Simulation summary

KCs₃H₄ (Cmmm) by DFT (LDA) => Debye temperature derived from elastic moduli 174.6 K
SnPtBaSi₂ (I4mm) by HSE12s => K0 88 GPa
In₂Zn₂Ag₂Se₃S₃ (P1) by DFT-PBEsol (remark: doubtful: it relaxed to a cell whose proportions differ from the given one's by over 8%) => formation energy per atom -0.50 eV atom⁻¹
In₃Sc (Fm3̄m) by DFT-r2SCAN => mean density of states in a window of roughly ±0.2 eV centred on EF 0.759 states/eV per atom, average vF 6.494 10⁵ m/s
Sn₂TiC₃ (P6₃mc) by DFT-PBEsol => K0 145 GPa
ScAu2Zn (P4/mmm) by OFR2 => mean density of states in a window of roughly ±0.2 eV centred on EF 0.402 states/eV per atom, average vF 7.305 10⁵ m/s
D022 Pd₃Nb, sheared by +5.4% between the [110] and [001] axes by WC (remark: without LO-TO splitting) => highest Γ-point phonon frequency 217 1/cm
NbTaN₂ (Pmm2) by DFT-r2SCAN => formation energy per atom -1.34 eV atom⁻¹
CdAgGaSe2S (P1) by DFT-r2SCAN => average electron effective mass 0.10 m0
CuFe₂V (I4̄m2) by PBEsol+DMFT => largest paramagnetic-state d-shell local moment at long times 1.593 μB, maximum instantaneous local moment of a d shell 2.248 μB, quasiparticle mass renormalization 3.067
GaW₂Ta (P4/mmm) by DFT (LDA) => mean density of states in a window of roughly ±0.2 eV centred on EF 0.701 states/eV per atom, average vF 3.592 10⁵ m/s
Al₃CuTi₂ (R3̄m) by DFT (LDA) => magnetization M 0.00 Bohr magnetons per atom
HgMg₇O₈ (R3̄m) by DFT-r2SCAN => formation energy per atom -2.65 eV atom⁻¹
MoOBr2I2 (C2/m), -0.75% biaxial strain in the (001) plane by rVV10 => lowest zone-centre optic mode frequency (negative when imaginary) 35.15 1/cm
Sn₂In₄TeS (I4̄), in the Ga₄Sn₂TeS lattice by PET-MAD-S 1.6 (machine-learned potential) (remark: without LO-TO splitting) => highest Γ-point phonon frequency 308 1/cm
Al₂AsSb (C222) by DFT-r2SCAN => lowest zone-centre optic mode frequency (negative when imaginary) 77.25 1/cm, κl,avg (300 K) 39.05 W m⁻¹ K⁻¹, Tr(κL)/3 at 300 K with zero isotopic mass variance 39.94 W m⁻¹ K⁻¹
AlV₂C (R3̄m) by DFT-PBEsol => single-crystal elastic constant C13 95.82 GPa, single-crystal elastic constant C33 327.8 GPa, single-crystal elastic constant C44 35.25 GPa, Poisson's ratio (Voigt–Reuss–Hill average) 0.310, longitudinal acoustic velocity (polycrystalline average) 7.481 km/s, vt (polycrystal) 3.923 km/s [lab value: AlV2C (211 MAX phase, P63/mmc): Poisson's ratio 0.2, transverse speed of sound 4913 m/s; AlV2C (P63/mmc): longitudinal speed of sound 7.989 km/s (polycrystal, ultrasonic speeds of sound)]
RuPSe (P2₁/c), (001) in-plane biaxial strain of +2.25% by DFT-PBEsol (remark: without LO-TO splitting) => highest Γ-point phonon frequency 365 1/cm
PbSb2O6-type CaSb₂O₆, (0001) in-plane biaxial strain of -1.5% by HSE06@PBE => computed smallest direct gap 5.225 eV
Ta2W (I4/mmm) by DFT-r2SCAN => lowest zone-centre optic mode frequency (negative when imaginary) 145.7 1/cm
ScKSeTe (R3m) by TPSS => computed band-gap energy 0.97 eV
AgYSi (P6̄m2) by DFT-PBEsol => formation energy per atom -0.60 eV atom⁻¹
WSnS₂Te₂ (P3m1) by r2SCAN+rVV10 => lowest zone-centre optic mode frequency (negative when imaginary) 19.15 1/cm
In5GaP4As2 (P3m1) by PET-MAD-S 1.6 (machine-learned potential) => isotropic shear modulus μ (Hill approximation) 30.05 GPa, VRH-averaged elastic modulus E 77.81 GPa, single-crystal elastic constant C11 107.3 GPa, single-crystal elastic constant C12 42.87 GPa, single-crystal elastic constant C13 35.78 GPa, single-crystal elastic constant C33 124.7 GPa